Computed values

Formula & Space group & Functional & Theoretical minimum direct band gap [eV] & experiment \\
\hline
Sr2SiS4 & P21 & r2SCAN+rVV10 & 3.52 & Sr2SiS4 (P21/m): optical gap 4.35 eV (roughly, the onset of absorption, at an unstated temperature, by diffuse reflectance, on a powder) \\
CsGaCl₄ (cesium tetrachlorogallate) & Pnma & HSE06 & 6.15 & - \\